First-principles data

AlSb in F-43m, No. 216, -0.8% uniaxial strain along [110] by PBE -> volume per atom 30 Å³/atom [experiment: unstrained AlSb (F-43m): volume 28.86 Å³/atom (diffraction)]
body-centered tetragonal OZn, +1% biaxial strain in the (001) plane by PBE (remark: doubtful) -> static ε_r 10 [experiment: unstrained OZn (P63mc): static permittivity 8.5 (300 K)]
EuPbS₂ in R-3m, No. 166, -1.5% biaxial strain in the (0001) plane by PBE -> magnetization M 1.8 μ_B/atom
HfS₈Sn₂Ta, two-dimensional crystal, -0.75% biaxial strain in its plane by PET-OMat-S (machine-learned potential) -> strain-induced change in total energy 1.134 meV per atom, mean in-plane stress (σ_xx + σ_yy)/2 (negative in compression) -0.626 N/m
Mo₂Se₈SnTi in C2/m, No. 12 by RPBE -> calculated E_gap 0.0 eV
Pb₂W in P6₄22, No. 181, on the lattice of WSn2 by r2SCAN -> shear modulus (VRH average) 72.15 GPa, VRH Young's modulus 192.7 GPa, elastic stiffness coefficient c11 301.2 GPa, elastic stiffness coefficient c12 132.2 GPa, elastic stiffness coefficient c13 140.9 GPa, elastic stiffness coefficient c33 329.7 GPa
C₂MoWZr in R3m, No. 160 by r2SCAN -> DOS near E_F (about ±0.2 eV) 0.632 states/eV per atom
Al₂BIn₃N₆ in P31m, No. 157 by GW (G₀W₀@PBE) -> calculated E_gap 1.4 eV
Ag₂Ti in I4/mmm, No. 139, at 9 GPa by AM05 -> DOS near E_F (about ±0.2 eV) 0.970 states/eV per atom, Fermi-surface average of v_F 3.981 10⁵ m/s
InO₄ScZn in R3m, No. 160 by SevenNet-l3i5 (machine-learned potential) -> incompressibility 140 GPa
FeNiO₆Si₂ in R-3, No. 148, -1% biaxial strain in the (0001) plane by PBE -> volume per atom 11 Å³/atom
Ba₂HfO₆Pb in P4/mmm, No. 123 by r2SCAN (remark: doubtful) -> harmonic mean of the directional hole effective masses 0.591 m_0
ordered Al₀.₇₅In₀.₂₅N in I4/mmm, No. 139 by PBE (remark: doubtful: it includes the strain energy of another functional's geometry) -> heat of formation -0.8 eV atom⁻¹
cubic double perovskite MoO₆Sr₂Zn, -1% biaxial strain in the (110) plane by PET-MAD-S 1.6 (machine-learned potential) -> strain-induced change in total energy 2.146 meV per atom, average in-plane stress (tensile positive) -2.794 GPa
ilmenite CdO₃Sn, +0.8% uniaxial strain along [0001] by LDA (remark: doubtful) -> harmonic mean of the directional hole effective masses 2.380 m_0
Hf₂NbO₈Ti in Cmmm, No. 65, +1.6% biaxial strain in the (001) plane by PBEsol -> maximum spin magnetic moment on a single atom 0.427 Bohr magnetons, strain-induced change in total energy 6.328 meV per atom, average in-plane stress (tensile positive) 5.675 GPa
Fe5Co3Pd2 in P4/mmm by LDA -> volume per atom 11 Å³/atom
Al₂GeHfO₆ in P4/mmm, No. 123 by HSE06@PBE -> calculated smallest direct gap 3.791 eV
Ge₂NaO₆Y in P4/mmm, No. 123 by LDA -> calculated smallest direct gap 1.807 eV
Co₈Ti₃V in R3m, No. 160 by PBE -> lattice parameter a 4.679 Å, c-axis length 22.93 Å
Sc4O3S3 in P2/m by SevenNet-0 (machine-learned potential) -> volume per atom 16 Å³/atom
HfN₄NbZr₂ in Cmmm, No. 65 by PBE (remark: doubtful: it includes the strain energy of another functional's geometry) -> heat of formation -1.5 eV atom⁻¹
CuAu-ordered Ga₀.₅Al₀.₅As by B3PW91 -> calculated E_gap 2.2 eV
Co₃In₂Pd₃Sn₂ in Pmm2, No. 25 by revPBE (remark: doubtful: it includes the strain energy of another functional's geometry) -> heat of formation 0.0 eV atom⁻¹